rhombohedral In₃Ga₄P₇ [R3m, No. 160] | PET-OMat-S (machine-learned potential) | E_f: -0.3 eV per atom
α-cristobalite-like CO2 [P41212], -1.2% biaxial strain in the (001) plane | GW (G0W0 from PBE) | calculated VBM–CBM gap: 9.7 eV
δ-titanium hydride, +2.4% uniaxial strain along [111] | r2SCAN meta-GGA | cell length a: 4.408 Å | crystallographic density Dx: 3.872 g/cm^3 | average nearest-neighbor distance: 1.901 Å | minimum first-shell distance around Ti: 1.901 Å | d_max from Ti to its first coordination shell: 1.931 Å | mean ε_trans: -1.274 % [experiment: unstrained TiH2 (fcc, Fm-3m): density 3.75 g/cm³; unstrained TiH2 (γ, face-centred cubic, Fm-3m): a = 4.46 Å]
tetragonal SrCaSn₂O₆ [P4/mmm, No. 123], on the lattice of SrCaRu2O6 | SCAN | calculated lowest direct bandgap: 3.408 eV
K2CuF4 [Fmmm] | DFT (PBEsol) (remark: not the ground state) | net spin moment: 0.0 Bohr magnetons per atom
rhombohedral Mg₂HfGeO₆ [R3, No. 146] | mBJ (remark: doubtful) | directionally averaged hole effective mass (harmonic mean): 2.086 m0
monoclinic Mg₆SnZnSe₈ [C2/m, No. 12], -1% biaxial strain in the (001) plane | HSE06@PBE | calculated lowest direct bandgap: 2.179 eV
hexagonal tungsten disulfide (WS₂) [P6₃/mmc, No. 194], +2.4% biaxial strain in the (0001) plane | PBE+D3(BJ) | cell length a: 3.229 Å | cell length c: 12.04 Å | crystallographic density Dx: 7.574 g/cm^3 | average nearest-neighbor distance: 2.424 Å | minimum first-shell distance around S: 2.424 Å | d_max from S to its first coordination shell: 2.424 Å [experiment: unstrained WS2 (hexagonal, P63/mmc): a = 3.155, c = 12.35 Å; unstrained WS2 (tungstenite, hexagonal, P63/mmc): density 7.733 g/cm³ (299 K, X-ray cell volume)]
trigonal K₂LiFeF₆ [P3̄m1, No. 164] | PBE+U | C11: 46.82 GPa | C12: 15.22 GPa | C13: 4.02 GPa | C33: 74.07 GPa | C44: -14.33 GPa | largest atomic spin magnetic moment: 4.258 Bohr magnetons
tetragonal ordered Hf₀.₅Zr₀.₅N [P4/mmm, No. 123], +0.8% biaxial strain in the (001) plane | DFT (PBEsol) | volume: 12 Å³/atom
hexagonal MoCo₃ [P6̄m2, No. 187] | DFT (PBE) | E_f: 0.2 eV per atom [experiment: MoCo3 (P63/mmc): formation enthalpy -21.2 kJ/mol (298 K, solid-electrolyte emf data)]
hexagonal close-packed tantalum | DFT (PBEsol) | volume: 18 Å³/atom [experiment: Ta (P-421m): volume 18.34 Å³/atom (diffraction)]
rhombohedral Mg₂SnGeO₆ [R3, No. 146] | DFT (PBEsol) | minimum optical phonon frequency ω_min at the Γ point (imaginary modes negative): 169.0 1/cm | ⟨ε∞⟩: 3.767 | long-wavelength index of refraction (isotropic average): 1.941 | birefringence (ne − no): -0.101
orthorhombic ErFe₂RhGe₂ [Cmmm, No. 65] | DFT (PBE) | E_f: -0.5 eV per atom
NaSr2Ta3O10 [P4/mmm] | DFT (PBE) | crystallographic density Dx: 6.287 g/cm^3 | average nearest-neighbor distance: 2.092 Å | cell length a: 3.940 Å | cell length c: 15.33 Å | mean Sr-site bond distance (CN = 12): 2.815 Å
cubic magnesium sulfide (MgS) [Fm3̄m, No. 225], on the lattice of MgSe | GW (G0W0 from PBE) | calculated lowest direct bandgap: 3.804 eV
trigonal ordered In₀.₅Ga₀.₅P [P3m1, No. 156] | HSE06@PBE | calculated VBM–CBM gap: 1.4 eV [experiment: In0.5Ga0.5P (alloy, F-43m): band gap 1.98 eV]
Ni3Zn3Ge2 [Pmm2], +2.25% shear strain between [001] and [010] | r2SCAN meta-GGA | density of states within about 0.2 eV of the Fermi energy: 0.373 states/eV per atom | elastic strain energy: 0.940 meV per atom | shear stress τ: 1.049 GPa
monoclinic Y₂TaNbO₈ [C2, No. 5], +2.4% biaxial strain in the (010) plane, other dimensions held | DFT (PBE) (remark: doubtful) | effective mass of electrons: 3.18 m0
tetragonal LaBiScAlO₆ [I4̄, No. 82] | rSCAN | calculated VBM–CBM gap: 2.8 eV
Heusler LiAg₂In [Fm3̄m, No. 225] | MACE-MPA-0 (machine-learned potential) (remark: without LO-TO splitting) | highest-frequency Γ mode without LO–TO splitting: 269 1/cm
luzonite Ga₀.₇₅Al₀.₂₅As [P4̄3m, No. 215], at 2 GPa | r2SCAN meta-GGA (remark: without LO-TO splitting) | highest-frequency Γ mode without LO–TO splitting: 372 1/cm
ZrMoN2 [P-6m2] | TPSS | density of states within about 0.2 eV of the Fermi energy: 0.405 states/eV per atom | average vF: 4.456 10⁵ m/s
tetragonal TlSbO₂ [P4mm, No. 99], -1.5% biaxial strain in the (001) plane | PBE+D3(BJ) | lattice strain Δd/d0 of the (001) planes: 1.780 %